Within PBEsol, Na₂TiO₃ (C2/c) (+0.5% strain applied along the [001] axis) is found to have a me* of 2.60 m_e.
W₃NbSi₈ (C2/m) was studied in PW91 (remark: doubtful: it includes the strain energy of another functional's geometry), where its ΔHf equals -0.32 eV/atom.
Sc2In3AlN6 (Pm) (+2% uniaxial strain along [100], other dimensions held) was studied in r²SCAN, where its me* equals 0.27 m_e.
Within LDA, Cu₂CdO₄ (I4₁/amd) (remark: doubtful) is found to have a lattice parameter c of 11.01 Å.
Within PBE+D3(BJ), Nb2MoReS8 (Pmm2) is found to have an a of 3.204 Å, a b of 11.93 Å, a lattice parameter c of 5.554 Å, a mass density of 5.666 g/cm3, a mean nearest-neighbour distance of 2.408 Å and a minimum first-shell distance around Nb of 2.436 Å.
Within LDA, VWO₅ (I4mm) (remark: doubtful: it includes the strain energy of another functional's geometry) is found to have a ΔHf of -2.39 eV/atom.
ordered Si₀.₅Sn₀.₅ (R-3m) ((11-20) biaxial strain, ε = +2%) was studied in PBEsol, where its volume per atom equals 27.7 Å³/atom.
Within PBEsol, Hg₄Zn₄S₅Se₃ (Cm) (+1% strain applied along the [100] axis) is found to have a calculated lowest direct band-gap energy E_dir of 0.206 eV.
W3MoS5Se3 (Pm) (at 4 GPa) was studied in rev-vdW-DF2, where its longest center-to-vertex distance in the W coordination polyhedron equals 2.528 Å and its volume change equals -6.515 %.
Within PBE, Ba₂BiTaO₆ (Pmm2) is found to have a me* of 1.13 m_e.
InAl2BP4 (P3m1) (+1.5% uniaxial strain along [0001]) was studied in r²SCAN, where its ⟨ε⊥⟩ equals -0.329 %.
Within LDA, Ca₃VCAs₂ (P-6m2) (remark: doubtful: it includes the strain energy of another functional's geometry) is found to have a ΔHf of -0.28 eV/atom.
Li₂AgAu (Fm-3m) was studied in r²SCAN, where its density of electronic states g(E) within roughly 0.2 eV on either side of the Fermi level equals 0.248 states/eV per atom and its mean magnitude of the group velocity on the Fermi surface equals 10.19 10⁵ m/s.
ordered Ta₀.₅Nb₀.₅C (P-6m2) was studied in r²SCAN, where its volume per atom equals 13.1 Å³/atom.
Within SevenNet-0 (machine-learned potential), TaNbO4 (P21/c) (+3% uniaxial strain along [100]) is found to have a volume per atom of 12.2 Å³/atom.
ReTe₂ (P-3m1) was studied in rev-vdW-DF2, where its magnetic moment equals 0.34 Bohr magnetons per atom.
Within PET-OMat-S (machine-learned potential), Ti₄NbN₅ (I4/m) ((001) biaxial strain, ε = -3%) is found to have an E_strained − E_unstrained of 38.06 meV per atom and a mean in-plane stress (negative in compression) of -22.38 GPa.
Within r2SCAN+D4, ordered InSe₀.₅S₀.₅ (P-6m2) (remark: without LO-TO splitting) is found to have a maximum zone-center phonon frequency (no LO-TO splitting) of 279 cm⁻¹.
Within LDA (VWN), ZrVC2 (R-3m) (-3.6% uniaxial strain along [11-20]) is found to have a density of electronic states g(E) within roughly 0.2 eV on either side of the Fermi level of 0.443 states/eV per atom and a mean magnitude of the group velocity on the Fermi surface of 3.981 10⁵ m/s.
Within PET-OMat-S (machine-learned potential), NiV2O6 (P-1) (-2% uniaxial strain along [001]) is found to have a volume per atom of 11.3 Å³/atom. Measurements on unstrained NiV2O6 (P-1) find a volume of 10.88 Å³/atom (diffraction).
rock-salt BaO (Fm-3m) was studied in GW (G₀W₀@PBEsol), where its calculated lowest direct band-gap energy E_dir equals 3.369 eV. In experiments on it, the smallest direct gap is 3.98 eV (NaCl type, single crystal, 2 K, direct gap at X point).
In2SbAs (P4mm) was studied in PBE+D3(BJ), where its lowest q = 0 optical phonon frequency ν_opt (minus sign if imaginary) equals 44.31 cm⁻¹.
Mg₂Co₃Ni₃C₂ (P4mm) was studied in TPSS (remark: doubtful: it includes the strain energy of another functional's geometry), where its relative energy vs. Pmmm ordering equals 5.133 meV per atom.
niccolite (NiAs) (P63/mmc symmetry prior to optimization) was studied in r²SCAN, where its density of electronic states g(E) within roughly 0.2 eV on either side of the Fermi level equals 0.490 states/eV per atom.
YLu3Ni4Sb4 (P-43m) (at 12 GPa) was studied in HSEsol, where its calculated Eg equals 0.42 eV.
Within r²SCAN, Ti₅B₂Si (I4/mcm) (constrained to the V₅B₂Si lattice) is found to have a mean nearest-neighbour distance of 2.162 Å and an average distance from the Ti site to its first coordination shell of 2.403 Å.
Within PBEsol, CuO (P4₂/mmc) (+1.2% strain applied along the [001] axis) is found to have a density of electronic states g(E) within roughly 0.2 eV on either side of the Fermi level of 0.559 states/eV per atom and a mean magnitude of the group velocity on the Fermi surface of 2.973 10⁵ m/s.
Within PBE, anti-NiAs-type NbN (P63/mmc symmetry prior to optimization) is found to have a ΔHf of -1.11 eV/atom. In the lab, NbN (phase not stated) shows a formation enthalpy of -246.86 kJ/mol (298 K).
GaBP₂ (R3m) was studied in PBEsol, where its lowest q = 0 optical phonon frequency ν_opt (minus sign if imaginary) equals 122.8 cm⁻¹.
ordered InSe₀.₇₅S₀.₂₅ (Pm-3m) (-1.5% strain applied along the [111] axis) was studied in PBEsol (remark: without LO-TO splitting), where its maximum zone-center phonon frequency (no LO-TO splitting) equals 157 cm⁻¹.
InGaO₃ II was studied in PBEsol, where its ΔHf equals -1.83 eV/atom.
PtCu5 (C2/m) (+0.5% uniaxial strain along [001]) was studied in r²SCAN, where its density of electronic states g(E) within roughly 0.2 eV on either side of the Fermi level equals 0.299 states/eV per atom, its E_strained − E_unstrained equals 0.102 meV per atom and its uniaxial tensile stress (negative in compression) equals 0.627 GPa.